DFT results

With DFT (PBEsol), we obtain for TlCrIO6 (space group C2) (up-up-down magnetic order) a largest atomic spin magnetic moment of 1.767 μB and a ΔE relative to the FM-initialised state of -33.55 meV per Cr atom.
With r2SCAN meta-GGA, we obtain for Hf3B2N (space group P-3m1) (-1.2% uniaxial strain along [0001]) an atomic volume of 13.0 Å³ per atom.
Calculations on Zr2Cu2GeSiSb2 (space group P-4m2) with PET-OMat-S (machine-learned potential) yield a bulk elastic modulus of 103 GPa.
Calculations on ZrSc2Ti3Sn3 (space group Amm2) with DFT (PBEsol) yield a ΔE_f of -0.48 eV/atom.
With DFT (PBEsol), we obtain for ordered LaP0.8Sb0.2 (space group C2/m) (-0.5% (001) biaxial strain) (remark: doubtful: the average over energy may be far from the value at the Fermi level itself, and can even change the other way) an average DOS within approximately ±0.2 eV of the Fermi level of 0.170 states/eV per atom.
With r2SCAN meta-GGA, we obtain for Cs4RbKSb2 (space group P-6m2) an electron effective mass of 0.20 m₀.
With PET-MAD-S 1.6 (machine-learned potential), we obtain for CoPtPd2Si5 (space group P3m1) (+3% uniaxial strain along [0001]) an E(ε) − E(0) of 4.934 meV per atom and a uniaxial normal stress (compression negative) of 3.397 GPa.
Measurements on Bi2Se2Te (alloy, R-3m) find a band gap of 0.25 eV (ARPES at 10-80 K). Calculations on Bi2Se2Te (space group R3m) with rev-vdW-DF2 yield a computed lowest direct bandgap of 0.267 eV.